First-principles data

[PBEsol+U+V (U and V by linear response)] FeMn2AgSe4 (I-42m), element: Fe: maximum atomic moment m_max within PBEsol+U+V = 4.39 Bohr magnetons
[DFT-r2SCAN] Ho2Ni3Ge (R-3m): ΔH_f = -0.6 eV/atom
[DFT-r2SCAN] AuCs (F-43m): V/N = 67 Å3/atom; vs experiment: AuCs (Pm-3m): volume = 38.60 Å³/atom (293 K, diffraction)
[DFT-PBE] BaZrF6 (P63/mmc): ρ = 2.87 g/cm3, energy above the lowest-energy combination of other phases = 9 meV atom⁻¹, cohesive energy = 5.72 eV/atom
[DFT-r2SCAN] Ca2W2Si2C (I4/mmm): V/N = 19 Å3/atom
[r2SCAN+rVV10] FeN2H5Cl (P1): V/N = 10 Å3/atom
[PBEsol, harmonic] ordered K1.5Na0.5O (Ibam), element: Na: PBEsol frequency of the lowest zone-center optical mode (imaginary given as negative) = 46 cm^-1, PBEsol wavenumber of the highest mode at q = 0 with no LO-TO correction = 324 cm^-1, minimum phonon wavenumber over wave vectors that double the unit cell (DFT-PBEsol, negative when imaginary) = 36 cm^-1, largest imaginary phonon frequency from PBEsol (shown as negative, 0 if none) = 0 cm^-1, PBEsol highest phonon frequency ω_max = 369 cm^-1, average phonon wavenumber in GGA-PBEsol = 173 cm^-1
[r2SCAN+U] BaLu2NiO5 (Pnma): ΔH_f = -3.1 eV/atom
[r2SCAN+D4] Ti2PtBi2 (P-3m1), no spin: ρ = 10.27 g/cm3, total density of states (TDOS) at E_F = 0.531 per eV per atom
[r2SCAN+rVV10] CrRb2P2 (C2/m): noncollinear (NCL) energy gain ΔE vs. the lowest collinear (CL) state = 0.0 meV per magnetic atom, noncollinear stabilization energy with the crystal structure held fixed = 0.0 meV per magnetic atom, noncoplanar stabilization energy relative to the most stable coplanar or collinear spin configuration = 0.0 meV per magnetic atom, energy gain of the lowest magnetic state found (collinear or noncollinear) over the trial's own order = 0.0 meV per magnetic atom, net magnetic moment per magnetic atom with unconstrained spin directions = 0.00 Bohr magnetons, net magnetization μ₀M with unconstrained spin directions = 0.00 T
[DFT-r2SCAN] SnTi2Mg (Fm-3m): ρ = 5.37 g/cm3, energy above the lowest-energy combination of other phases = 249 meV atom⁻¹, cohesive energy = 3.63 eV/atom, total density of states (TDOS) at E_F = 1.12 per eV per atom
[r2SCAN+rVV10] HgNaCl3 (I4mm): ΔH_f = -1.3 eV/atom
[r2SCAN+U] NaAgFe2O4 (P-3m1): highest magnetic moment on any atom = 4.01 Bohr magnetons, saturation magnetization = 0.00 T, ferromagnetic stabilization energy relative to the lowest competing magnetic order = -3 meV per magnetic atom
[DFT-r2SCAN] Mg3MoO6 (R3): V/N = 10 Å3/atom
[DFT-HSE06] IrLiTe2 (P-3m1): calculated E_gap = 0.5 eV
[DFT-r2SCAN] Sc2CuAuSi2 (P3m1): V/N = 17 Å3/atom
[DFT-r2SCAN] K2NaAlB2O6 (P-3m1): V/N = 11 Å3/atom
[r2SCAN linear response, Monte Carlo] MnBa2TeO6 (Fm-3m), transition: Néel: antiferromagnetic ordering temperature T_N from linear-response exchange parameters = 40 K; vs experiment: Néel temperature = 20 K
[r2SCAN+rVV10] Zn5(ClO4)(NO3)9 (P1): B_0 = 25 GPa
[DFT-r2SCAN] NiFeTi2 (P4/mmm): net magnetization = 0.1 Bohr magnetons per atom
[r2SCAN+U+rVV10] TiLiCl3 (R32): V/N = 20 Å3/atom
[DFT-r2SCAN] NpRu2Ge2 (I4/mmm): ΔH_f = -0.6 eV/atom
[DFT-HSE06] HfNa2O3 (Immm): V/N = 12 Å3/atom
[r2SCAN+rVV10] Th5Gd2Ba3As10 (P-3m1) (remark: the magnetic order is undecided): net magnetization = 0.0 Bohr magnetons per atom